First-principles data

formula; symmetry; system; experimental value; theory; result
rhombohedral LaAlO₃; R-3c; (10-10)-plane biaxial strain: +2.4%, cell clamped out of plane; unstrained LaAlO3 (R-3c): band gap = 5.6 eV (single crystal, optical measurement); DFT (PBEsol); calculated smallest direct gap 3.876 eV
NiTe; R-3m; -2% uniaxial strain along [1-100]; -; HSE06+D3(BJ); calculated band gap 0.00 eV
V3In; Pm-3n; on the lattice of Ta3In; -; r2SCAN meta-GGA; "mean distance to the nearest neighbour 2.728 Å; mean distance from the V site to its 14 nearest neighbours 3.079 Å"
AgInSeTe; I2₁2₁2₁; -; -; r2SCAN meta-GGA; "density 5.754 g/cm³; mean distance to the nearest neighbour 2.684 Å; lattice constant a 6.288 Å; lattice constant b 6.395 Å; lattice constant c 12.32 Å; mean distance from the In site to its 4 nearest neighbours 2.715 Å"